First-principles data

Calculations on the (0001) surface of SnO2 (P3121, #152) (d_slab = 10.4 Å) with DFT (PBEsol) yield an electron affinity of 5.63 eV. In the lab, SnO2 (rutile, P42/mnm) shows an electron affinity of 4.5 eV (approximate, from conduction band minimum versus vacuum). With DFT (r2SCAN), we obtain for the (11-20) surface of ordered In0.5Ga0.5Sb0.5As0.5 (R3m, #160) (d_slab = 8.8 Å) an electron affinity of 3.90 eV. With MS2, we obtain for the (100) surface of SnGeSi4 (Imm2, #44) (film thickness: 4.0 Å, termination: H) an electron affinity of 3.09 eV. With PBE+D3, we obtain for the (10-10) surface of 4H-SiC (P63mc, #186) (film thickness: 10.7 Å, termination: H) an electron affinity of 2.45 eV. With PBEsol+SOC, we obtain for a sheet of Zr3ClF5 an electron affinity of 2.76 eV. With r²SCAN+rVV10, we obtain for a 2D form of Janus SnSSe (2-layer-thick film) (remark: doubtful) an electron affinity of 5.57 eV. Calculations on a 2D form of β-GaS (4-layer-thick film) with PBEsol+D3 yield an electron affinity of 4.09 eV. With DFT (PBEsol), we obtain for the (010) surface of Al2GaN3 (Imm2, #44) (d_slab = 14.1 Å) an electron affinity of 3.37 eV. With HSE06@PBE, we obtain for a 2D form of Sn3SSe5 (R3, #146) (2-layer-thick film) (remark: doubtful) an electron affinity of 5.03 eV. Calculations on a 2D form of GeBi2Te4 (R3m, #160) (number of layers: 1) with rev-vdW-DF2 (remark: doubtful) yield an electron affinity of 5.20 eV. Calculations on the (100) surface of cotunnite (PbCl2) (d_slab = 15.1 Å) with HSE06@PBE yield an electron affinity of 2.61 eV. With r²SCAN+rVV10, we obtain for a 2D form of Sb2Se3 (Pnma, #62) (2-layer-thick film) an electron affinity of 4.22 eV. Experimentally, Sb2Se3 (Pnma) has an electron affinity of 4.15 eV. Calculations on the (010) surface of monoclinic ZrO2 (P21/c) (7.9 Å film) with PBE0@PBE yield an electron affinity of 0.99 eV. In the lab, ZrO2 (phase not stated) shows an electron affinity of 2.4 eV. Calculations on a sheet of I-Cu2WS4 (I-42m) (1 layer) with rev-vdW-DF2 yield an electron affinity of 4.24 eV. Calculations on a 2D form of γ-InSe (3-layer-thick film) with PBE+D3(BJ) yield an electron affinity of 4.70 eV. Experimentally, InSe (layered, R3m) has an electron affinity of 4.45 eV (few layers). With r²SCAN+rVV10, we obtain for the (10-10) surface of wurtzite CdTe (d_slab = 12.1 Å) an electron affinity of 4.02 eV. Experiment gives CdTe (F-43m) an electron affinity of 4.28 eV (p-type). With DFT (PBE), we obtain for the (100) surface of In2O3 (C2/m, #12) (d_slab = 12.9 Å) an electron affinity of 5.57 eV. In the lab, In2O3 (Ia-3) shows an electron affinity of 4.5 eV. Calculations on a sheet of Sb2S3 (C2/m) (2 layers) with PBE+D3(BJ) yield an electron affinity of 4.79 eV. With DFT (PBE), we obtain for the (010) surface of ordered Sr0.6Ca0.4O (C2/m, #12) (d_slab = 5.2 Å) an electron affinity of 0.86 eV. With DFT (PBEsol), we obtain for the (10-10) surface of AlSc2N3 (P-3m1, #164) (d_slab = 10.8 Å) an electron affinity of 3.05 eV. Calculations on the (110) surface of zinc-blende GaP (d_slab = 13.5 Å) with DFT (PBE) yield an electron affinity of 4.35 eV. When it is measured, the electron affinity is 3.45 eV (single crystal, (110) face, cleaved surface, approximate preliminary value, photoemission). Calculations on the (10-10) surface of ordered Mg0.5Zn0.5Se (P63mc, #186) (d_slab = 3.6 Å) with HSE06@PBE yield an electron affinity of 3.24 eV. Calculations on a sheet of BiSb3Te6 (Cm) (2 layers) with DFT (r2SCAN) yield an electron affinity of 4.22 eV. With HSE06@PBE, we obtain for the (11-20) surface of A-type Y2O3 (d_slab = 9.2 Å) an electron affinity of 1.31 eV. As measured, Y2O3 (Ia-3) has an electron affinity of 1.84 eV.